Formula  Symmetry  Case  Functional  Remark  Calculated electronic band gap [eV]  experimental value
Cd10SSe9  Cm  -  PBE  -  0.60  -
double perovskite strontium magnesium molybdenum oxide  I4/m  +1.2% uniaxial strain along [100]  r²SCAN+D3(BJ)  -  2.55  unstrained Sr2MgMoO6 (I4/m): band gap = 2.7 eV (powder, diffuse reflectance)
calcium hafnium nickel silicide (CaHfNi4Si4)  C2/m  -1% uniaxial strain along [100]  PBEsol  -  0.00  -
hafnium titanium oxide (HfTi3O8)  Cmmm  -  GLLB-SC  -  4.00  -
TlAlPAs  P3m1  -  GW (G₀W₀@PBE)  -  0.62  -
MnFe5Se6  P-3m1  +2.4% biaxial strain in the (0001) plane  HSEsol  -  0.00  -
ScTeCl  -  sheet, +2% biaxial strain in its plane  HSEsol  -  1.87  -
barium tin titanium oxide (Ba2SnTiO6)  P4mm  +4.5% shear strain between [001] and [100]  GW (G₀W₀@PBE)  -  4.15  -
CuBiSe2  Pmmn  +2.4% biaxial strain in the (010) plane, other dimensions held  PBE+D3(BJ)  -  0.00  -
barium zirconium tin oxide (Ba2ZrSnO6)  Fm-3m  -  HSE06@PBE  -  6.05  BaZr0.5Sn0.5O3 (alloy, Pm-3m): band gap = 4.2 eV (UV-vis diffuse reflectance at room temperature)
Nb2Mo2S5Se3  P3m1  -  PBE  -  0.00  -
copper difluoride (CuF2)  Pbca  -1% uniaxial strain along [100]  HSEsol  -  4.76  -
Si2GeN4  P1  -0.5% uniaxial strain along [010]  r²SCAN  -  4.36  -
gallium aluminum antimonide (GaAl4Sb5)  R3m  -  PBE  -  0.56  Al0.8Ga0.2Sb (alloy, F-43m): band gap = 1.49 eV (300 K, cast ingot, p-type 8.6e17 to 2.8e18 cm-3, optical)
ferrous telluride (FeTe)  Fm-3m  -  rSCAN  not the ground state  0.00  -
W3MoSe5Te3  P3m1  -  LDA  -  0.61  -